Simulation summary

When Ti<sub>6</sub>NbAl<sub>5</sub> (P2/m, monoclinic) (shear strain of +3% between the [100] and [010] directions) is calculated with PET-OMAD-S (machine-learned potential), the strain energy is 3.563 meV atom⁻¹ and the τ<sub>shear</sub> is 2.331 GPa.
When MgMoO<sub>4</sub> (P4/nbm, tetragonal) is calculated with r2SCAN meta-GGA, the photon energy at which the absorption coefficient reaches 10 μm⁻¹ is 3.451 eV, the R(589 nm) is 18.59 %, the optical constant n at 589 nm is 2.516, the optical extinction coefficient at a wavelength of 589 nm is 0.000, the optical constant n at 193 nm is 2.247 and the optical extinction coefficient at a wavelength of 193 nm is 0.903. In the lab, MgMoO4 (C2/m) shows a refractive index of 1.83 (powder, at 589 nm, middle principal value, grain immersion in white light).